DFT results

r2SCAN + spin-orbit coupling run on Cs2LiPS4 (P-1) finished: r2SCAN band gap with spin-orbit coupling = 3.29 eV
HSE06 run on CsH2PO2 (Pnma, orthorhombic) finished: theoretical electronic band gap = 6.75 eV
r2SCAN run on LaNi3Cu9 (C2/m, monoclinic) finished: worst-axis ρ0λ = 16.1 ×10⁻¹⁶ Ω m²
r2SCAN+rVV10 run on La5Bi4S (Immm) finished: spectral extent of optical hyperbolicity = 0.00 eV, average interband ε₂ between 800 and 2500 nm = 4.8
r2SCAN run on La2Ni4AuAs3 (P-4m2, tetragonal) finished: La 5d orbital occupancy per atom = 2.3, occupied La 5d band centre relative to EF = -2.96 eV, La 4f orbital occupancy per atom = 0.2, occupied La 4f band centre relative to EF = -2.01 eV, Ni 3d orbital occupancy per atom = 8.9, occupied Ni 3d band centre relative to EF = -1.76 eV
r2SCAN run on MgCo (Fd-3m) finished: average QTAIM atomic volume of Mg = 7.6 Å^3, average QTAIM atomic volume of Co = 22.9 Å^3
r2SCAN+rVV10 run on C2H7CeO8S (P-1, triclinic) finished: fully spin-polarised energy range at the top of the valence band = 3.18 eV, energy of the other spin channel's band edge above the conduction band minimum = 0.78 eV
r2SCAN run on Zr5PdSb3 (P6_3/mcm, hexagonal) finished: 4d-projected local density of states at the Fermi level per eV per zirconium atom = 0.90, 4d-projected local density of states at the Fermi level per eV per palladium atom = 0.15, 5s-projected local density of states at the Fermi level per eV per antimony atom = 0.012, 5p-projected local density of states at the Fermi level per eV per antimony atom = 0.086
r2SCAN run on SrCaPdSi3 (Fmmm) (remark: metallic, and in good metals electrons carry most of the heat) finished: B/G = 1.64, longitudinal elastic wave velocity (vl) = 5.73 km s⁻¹, transverse elastic wave velocity vt = 3.32 km s⁻¹, average sound velocity = 3.69 km s⁻¹, Debye temperature TD = 391 K, κL,min = 0.88 W m-1 K-1
HSE06 run on CePuCl5 (P2_1/m, monoclinic) finished: theoretical smallest direct gap = 0.81 eV
r2SCAN run on CaCuAu11 (C2/m, monoclinic) finished: 3d-projected local density of states at the Fermi level per eV per calcium atom = 0.20, 3d-projected local density of states at the Fermi level per eV per copper atom = 0.11, 5d-projected local density of states at the Fermi level per eV per gold atom = 0.073
r2SCAN run on Ti3V3Pd2 (R32, rhombohedral) finished: ΔEf = -0.27 eV/atom
r2SCAN+U run on MnScWO6 (P4_2nm, tetragonal) finished: Weiss constant θ = -9.5 K
r2SCAN run on CrRuP (Pnma, orthorhombic) finished: rate of change of the band gap with pressure = 6.6 meV/GPa, theoretical hydrostatic deformation potential of the gap (dE_g/dlnV) = -1.23 eV, theoretical V(∂Eg^dir/∂V) = -0.70 eV, logarithmic volume derivative of the magnetic moment = 1.08, bulk modulus of elasticity = 186 GPa
r2SCAN run on BaCa2Zn3 (P4/mmm, tetragonal) finished: unscreened intraband plasma energy = 4.68 eV, lowest unscreened intraband plasma energy over electric-field directions = 3.70 eV, lowest plasmon energy = 9.18 eV, −ε′/ε″ (633 nm) = 0.88, percentage of solar radiation absorbed by an opaque slab = 32 %, T_vis of a 10 nm film = 43 %
r2SCAN run on Pd3InSn2 (Cmcm, orthorhombic) finished: average QTAIM atomic volume of Pd = 20.1 Å^3, average QTAIM atomic volume of In = 19.4 Å^3, average QTAIM atomic volume of Sn = 20.6 Å^3
r2SCAN run on LaNiIrGa2 (I-4m2, tetragonal) finished: volume per atom = 18.2 A^3/atom
r2SCAN+rVV10 run on Rb2AgNbSe4 (Fddd, orthorhombic) finished: volume per atom = 31.6 A^3/atom [experimental value: volume = 32.20 Å³/atom (diffraction)]
HSE06 run on PrPd2O4 (I4_1/a, tetragonal) (remark: 4f moments left out) finished: largest sphere-integrated Pd moment magnitude = 0.33 μB
r2SCAN+U run on Rb3Ag2NpBr9 (P-3m1, trigonal) finished: magnetic moment = 0.00 μB per atom
r2SCAN+rVV10 shifted to the HSE06 gap run on CaPtCl6 (C2/c, monoclinic) finished: long-wavelength index of refraction = 2.08, electronic contribution to the dielectric constant = 4.32, index of refraction at 589 nm = 2.18, birefringence in the long-wavelength limit = 0.064, birefringence Δn at 589 nm = 0.085, Vd = 13
r2SCAN run on Zr4Os2C (Fd-3m, cubic) finished: volume per atom = 17.3 A^3/atom
r2SCAN run on Sc8NiGa3 (P63mc) finished: magnetic moment = 0.00 μB per atom
r2SCAN run on La2PdCuAs2O2 (P-4m2, tetragonal) finished: Drude plasma energy ħΩ_p = 3.53 eV, Fermi velocity vF (rms) = 4.92 ×10⁵ m/s, bulk resistivity × electron mean free path = 20.4 ×10⁻¹⁶ Ω m², ħω_p,min = 0.63 eV, maximum Drude plasma frequency = 4.30 eV, ρλ along the most favorable axis = 13.8 ×10⁻¹⁶ Ω m²
r2SCAN+rVV10 shifted to the HSE06 gap run on NbMoS4 (Cmm2) finished: long-wavelength index of refraction = 5.11, electronic contribution to the dielectric constant = 26.1, index of refraction at 589 nm = 3.04, birefringence in the long-wavelength limit = 1.679, birefringence Δn at 589 nm = 0.976, photon energy hν at the 1 per micron onset of direct absorption = 0.75 eV
r2SCAN run on La6NiRhIn2 (P-1, triclinic) (remark: metallic, and in good metals electrons carry most of the heat) finished: B/G = 4.36, longitudinal elastic wave velocity (vl) = 3.05 km s⁻¹, transverse elastic wave velocity vt = 1.28 km s⁻¹, average sound velocity = 1.45 km s⁻¹, Debye temperature TD = 135 K, κL,min = 0.31 W m-1 K-1
r2SCAN+U run on CrPaSi2O8 (I-4m2, tetragonal) finished: mh (∥ ab) = 2.9 m0, c-axis hole effective mass = 5.0 m0
r2SCAN run on Ta4NbMo3 (Pmmm, orthorhombic) finished: ε′(633 nm) = -3.0, imaginary relative permittivity (2nk) at 633 nm = 16
r2SCAN run on Sc3RuC3 (Cmcm) finished: Drude plasma energy ħΩ_p = 2.68 eV, Fermi velocity vF (rms) = 2.34 ×10⁵ m/s, bulk resistivity × electron mean free path = 18.0 ×10⁻¹⁶ Ω m², ħω_p,min = 1.83 eV, maximum Drude plasma frequency = 3.42 eV, ρλ along the most favorable axis = 10.9 ×10⁻¹⁶ Ω m²
r2SCAN run on LaPdGa6 (P4/mmm, tetragonal) finished: stiffness coefficient c11 = 126 GPa, stiffness coefficient c12 = 58.5 GPa, stiffness coefficient c13 = 68.1 GPa, stiffness coefficient c33 = 147 GPa, stiffness coefficient c44 = 31.3 GPa, stiffness coefficient c66 = 20.8 GPa
r2SCAN + spin-orbit coupling run on CuPt2S4 (P2/m, monoclinic) finished: VB spin splitting = 0.00 meV, k-linear spin-splitting coefficient of the valence band = 0.00 eV Å, spin-splitting energy ΔE (CB) = 0.00 meV, k-linear conduction-band spin-splitting coefficient = 0.00 eV Å
r2SCAN run on Sc4CuAl (Cm, monoclinic) finished: average QTAIM atomic volume of Sc = 16.9 Å^3, average QTAIM atomic volume of Cu = 28.5 Å^3, average QTAIM atomic volume of Al = 30.3 Å^3